Computed values

PBEsol predicts that Co₂Mn₁₃ [C2/m, monoclinic] (at 7.5 gigapascals) (remark: doubtful) has a lattice constant a of 10.31 Å, a lattice constant b of 3.426 Å, a lattice constant c of 8.744 Å, a density of 9.125 g/cm³, a mean distance to the nearest neighbour of 2.392 Å and a shortest distance from Co to its first shell of neighbours of 2.399 Å.

PBEsol gives double perovskite SmNaCs₂Cl₆ (at 8 gigapascals) a volume of 25.0 Å³/atom.

PET-OMat-S (machine-learned potential) gives ordered Ga₀.₈Al₀.₂As₀.₂P₀.₈ [Imm2, orthorhombic] (remark: without LO-TO splitting) a highest zone-center phonon of 440 cm-1.

HSE06+D3 predicts that monoclinic benzene (C₆H₆) (at 1.5 gigapascals) has a lattice constant a of 5.400 Å, a lattice constant b of 5.351 Å, a lattice constant c of 7.510 Å, a density of 1.273 g/cm³, a mean distance to the nearest neighbour of 1.081 Å and a shortest distance from H to its first shell of neighbours of 1.081 Å.

MS-B86bl gives Ga₃CoSc₃Ge₂ [P-62m, hexagonal] (+1.5% strain along [1-100], no Poisson relaxation) a density of states within about 0.2 eV of the Fermi level of 0.303 states/eV per atom.

r²SCAN+rVV10 gives SrPbPBr [R3m, rhombohedral] ([1-100] axis strained uniaxially by +1%) a theoretical band gap of 1.66 eV.

r²SCAN+rVV10 gives Fe5Ga [C2/m] (spins ferromagnetic) a magnetic moment of 2.10 μB/atom.

r2SCAN gives Ni₂Pt₂PdMn [P2/m, monoclinic] (at the lattice parameters of MnFePt₂Ni₂) a magnetic moment of 0.00 μB/atom.

r2SCAN gives YBa2Ag3O6 [P4/mmm] (at 4 GPa) a volume of 16.4 Å³/atom.

PET-OMat-S (machine-learned potential) predicts that NiMnZr₈ [C2/m, monoclinic] ([010] axis strained uniaxially by -1.5%) has an energy relative to the unstrained cell of 1.541 meV/atom and a uniaxial stress, positive in tension of -1.627 GPa.

HSE06+BSE predicts that Ge₂H₂Cl₄ [P2₁/c, monoclinic] (at the lattice parameters of Si₂H₂Cl₄) has a binding energy of the lowest direct exciton of 1.546 eV, an energy of the lowest bright exciton of 3.885 eV and a refractive index at 589 nm with excitons of 1.927.

mBEEF predicts that AlGaCuPt [F-43m, cubic] has a volume of 13.5 Å³/atom.

r²SCAN+D3(BJ) gives Bi₂Ge₃O₉ [P6₃/m, hexagonal] (under biaxial strain of -2.4% in the (11-20) plane) an electron effective mass of 1.05 m_e.

r²SCAN+D3(BJ) predicts that bismuthinite (bismuth sulfide) (+3% equibiaxial strain in (100), other strain components zero) has a theoretical band gap of 1.67 eV. In the lab, unstrained Bi2S3 (Pnma) shows a band gap of 1.3 eV (298 K).

rMS-RPBEl predicts that PdHf₂As₄ [P-4m2, tetragonal] (+2.25% [110]/[001] shear strain) has a density of states within about 0.2 eV of the Fermi level of 0.336 states/eV per atom.

r2SCAN predicts that RuIn2 [P4/mmm] has a bulk modulus of 116 GPa.

HSEsol+SOC predicts that CaSeF [C2/m, monoclinic] has a theoretical smallest direct gap of 3.509 eV and a hole mass (harmonic mean over directions) of 2.562 m_e.

LDA gives CH7Ga3O [P-1] (-3.6% biaxial strain in the (010) plane) a theoretical smallest direct gap of 2.552 eV.

PBEsol gives chromium nitride (CrN) [P6₃mc, hexagonal] a density of states within about 0.4 eV of the Fermi level of 0.632 states/eV per atom and an energy relative to the P63/mmc structure of 12.56 meV/atom.

PBEsol gives Hf₃Si [Cmcm, orthorhombic] a volume of 18.7 Å³/atom.

r2SCAN predicts that silica (SiO₂) [P2₁, monoclinic] (remark: doubtful) has a hole mass (harmonic mean over directions) of 2.623 m_e.

r2SCAN predicts that W₃Sr₂O₈ [C2/m, monoclinic] (under biaxial strain of -3.6% in the (010) plane) has a lattice constant a of 11.88 Å, a lattice constant b of 6.045 Å, a lattice constant c of 4.777 Å, a density of 8.530 g/cm³, a mean distance to the nearest neighbour of 2.064 Å and a shortest distance from W to its first shell of neighbours of 1.993 Å.

PBEsol predicts that Sn₂Nb [P6₄22, hexagonal] has a volume of 20.3 Å³/atom. In the lab, Sn2Nb (Fddd) shows a volume of 22.12 Å³/atom (diffraction).

PBEsol predicts that Cd₂Ge₃O₈ [C2/m, monoclinic] (remark: without LO-TO splitting) has a highest zone-center phonon of 702 cm-1.

HSE12 predicts that Se [C2/m] has a theoretical band gap of 0.00 eV. As measured, Se (phase not stated) has a band gap of 1.86 eV (single crystal, indirect).

PBEsol predicts that indium bismuthide (InBi) [P4/nmm, tetragonal] ([110] axis strained uniaxially by +2%) has a theoretical band gap of 0.00 eV.

r2SCAN predicts that zinc gallate (ZnGa₂O₄) [Cmcm, orthorhombic] has an electron effective mass of 0.23 m_e.

HSE06 gives ScTaPt4Ga2 [P-6m2] a theoretical band gap of 0.00 eV.

LDA gives CoCu4Al7 [Cmm2] (at 8 GPa) a density of states within about 0.4 eV of the Fermi level of 0.386 states/eV per atom.

LAK gives Al₅Cu₂Ru₃ [P2/m, monoclinic] (remark: doubtful: it includes the strain energy of another functional's geometry) a formation energy of -0.65 eV/atom.

SevenNet-0 (machine-learned potential) gives Mn₄TaTi [P-3m1, trigonal] a volume of 13.0 Å³/atom.

r2SCAN gives Ir₃FeTa₄ [I4/mmm, tetragonal] (at the lattice parameters of Hf₄FeIr₃) a density of states within about 0.2 eV of the Fermi level of 0.927 states/eV per atom, a spin polarisation near the Fermi level of -3.04 % and a largest spin moment on one atom of 2.381 μB.